Computed values

In experiments on MgAg (Pm-3m), the bulk modulus is 66.2 GPa (single crystal, 250 K, adiabatic). When B2 MgAg is calculated with DFT (PBE), the incompressibility is 64 GPa.